BaMgF4 (Cmc21) by PBE+D3, Reuss's bound, as under hydrostatic pressure → bulk modulus 55 GPa [measured: bulk modulus = 60.65 GPa (orthorhombic, 293 K, adiabatic, Hill average of single-crystal constants, ultrasonic pulse)]
FeGe3K2Se8 (P21) by DFT-LDA → volume 26.0 Å³/atom [measured: volume = 28.22 Å³/atom (153 K, diffraction)]